Simulation summary

tetragonal SrTiO3 (space group I4/mcm) | PET-OMat-S (machine-learned potential) (remark: without LO-TO splitting) | highest-frequency Γ mode without LO–TO splitting: 791 cm⁻¹ [experiment: SrTiO3 (cubic perovskite, Pm-3m): highest zone-centre phonon = 546.1 cm⁻¹ (single crystal, 300 K, FTIR reflectivity)]
orthorhombic In$_4$PBi$_3$ (space group Amm2) | MACE-MPA-0 (machine-learned potential) (remark: without LO-TO splitting) | highest-frequency Γ mode without LO–TO splitting: 185 cm⁻¹
antifluorite K$_2$SnCl$_6$, (001) biaxial strain, ε$_∥$ = +2.25%, ε$_⊥$ = 0 | PBE (remark: without LO-TO splitting) | highest-frequency Γ mode without LO–TO splitting: 290 cm⁻¹ [experiment: unstrained K2SnCl6 (Fm-3m): highest zone-centre phonon = 322 cm⁻¹ (powder, Raman spectroscopy)]
tetragonal Sr$_3$SnTiO$_7$ (space group I4mm) | MACE-MPA-0 (machine-learned potential) (remark: without LO-TO splitting) | highest-frequency Γ mode without LO–TO splitting: 721 cm⁻¹
orthorhombic ordered Hf$_{0.25}$Zr$_{0.5}$Ti$_{0.25}$O$_2$ (space group C222), +0.8% [001] uniaxial strain | r2SCAN (remark: without LO-TO splitting) | highest-frequency Γ mode without LO–TO splitting: 817 cm⁻¹
hexagonal Cr$_3$TaNb$_2$C$_6$ (space group P$\bar{6}$) | PET-OMat-S (machine-learned potential) (remark: without LO-TO splitting) | highest-frequency Γ mode without LO–TO splitting: 757 cm⁻¹
trigonal In$_2$AlP$_2$As (space group P3m1) | PBE (remark: without LO-TO splitting) | highest-frequency Γ mode without LO–TO splitting: 409 cm⁻¹
orthorhombic Ba$_3$Ti$_2$SnO$_9$ (space group Cmmm) | SevenNet-0 (machine-learned potential) (remark: without LO-TO splitting) | highest-frequency Γ mode without LO–TO splitting: 678 cm⁻¹
CuPt-ordered GaP$_{0.5}$As$_{0.5}$, +1.5% [11$\bar{2}$0] uniaxial strain | PBEsol (remark: without LO-TO splitting) | highest-frequency Γ mode without LO–TO splitting: 356 cm⁻¹
cubic Rb$_2$TaCl$_6$ (space group Fm$\bar{3}$m) | PBE (remark: without LO-TO splitting) | highest-frequency Γ mode without LO–TO splitting: 328 cm⁻¹
tetragonal MgTiO$_3$ (space group I4/mcm) | LDA (remark: without LO-TO splitting) | highest-frequency Γ mode without LO–TO splitting: 902 cm⁻¹ [experiment: MgTiO3 (R-3): highest zone-centre phonon = 714 cm⁻¹ (powder, 293 K, Raman spectroscopy)]
HfNbC2 (space group P4/mmm) | PET-OMAD-S (machine-learned potential) (remark: without LO-TO splitting) | highest-frequency Γ mode without LO–TO splitting: 605 cm⁻¹
rhombohedral ordered GeS$_{0.5}$Se$_{0.5}$ (space group R$\bar{3}$m) | SevenNet-0 (machine-learned potential) (remark: without LO-TO splitting) | highest-frequency Γ mode without LO–TO splitting: 164 cm⁻¹
L12 Cu3Ag (space group Pm-3m), -1% biaxial strain in the (001) plane | PET-OMat-S (machine-learned potential) (remark: without LO-TO splitting) | highest-frequency Γ mode without LO–TO splitting: 221 cm⁻¹
Ti3V5C4 (space group P3m1) | PET-OMat-S (machine-learned potential) (remark: without LO-TO splitting) | highest-frequency Γ mode without LO–TO splitting: 677 cm⁻¹
hexagonal CaInGe (space group P$\bar{6}$2m) | PET-OMAD-S (machine-learned potential) (remark: without LO-TO splitting) | highest-frequency Γ mode without LO–TO splitting: 190 cm⁻¹
trigonal Na$_2$AgI$_3$ (space group P$\bar{3}$m1), (0001) biaxial strain, ε$_∥$ = +1.6%, ε$_⊥$ = 0 | SevenNet-0 (machine-learned potential) (remark: without LO-TO splitting) | highest-frequency Γ mode without LO–TO splitting: 150 cm⁻¹
monoclinic RuFeS$_4$ (space group P2/m), +1% (010) biaxial strain | PBEsol (remark: without LO-TO splitting) | highest-frequency Γ mode without LO–TO splitting: 467 cm⁻¹
trigonal ordered In$_{0.5}$Ga$_{0.5}$P (space group P3m1) | PBEsol (remark: without LO-TO splitting) | highest-frequency Γ mode without LO–TO splitting: 365 cm⁻¹ [experiment: In0.5Ga0.5P (alloy, F-43m): highest zone-centre phonon = 372 cm⁻¹ (infrared transmission)]
trigonal Ti$_2$Nb$_3$CrN$_6$ (space group P3m1) | PET-OMat-S (machine-learned potential) (remark: without LO-TO splitting) | highest-frequency Γ mode without LO–TO splitting: 558 cm⁻¹
tetragonal InGeSbTe$_4$ (space group I$\bar{4}$m2) | PET-OMAD-S (machine-learned potential) (remark: without LO-TO splitting) | highest-frequency Γ mode without LO–TO splitting: 127 cm⁻¹
trigonal LiSrLaSn$_3$O$_9$ (space group P3m1) | SevenNet-0 (machine-learned potential) (remark: without LO-TO splitting) | highest-frequency Γ mode without LO–TO splitting: 803 cm⁻¹
ScSbSeTe2, sheet, -1.2% biaxial strain in its plane | PET-OMAD-S (machine-learned potential) (remark: without LO-TO splitting) | highest-frequency Γ mode without LO–TO splitting: 246 cm⁻¹
LiPt4PBi2 (space group P4/mmm) | MACE-MPA-0 (machine-learned potential) (remark: without LO-TO splitting) | highest-frequency Γ mode without LO–TO splitting: 289 cm⁻¹